Simulation summary

Crystal; Space group; experimental value; Method; Computed minimum direct band gap [eV]
BiSb3Te6; No. 166; BiSb3Te6 (alloy, R-3m): band gap 0.17 eV (FTIR absorption edge); HSE06; 0.52
Al3CaO16RbSi5; No. 143; -; HSE06; 5.00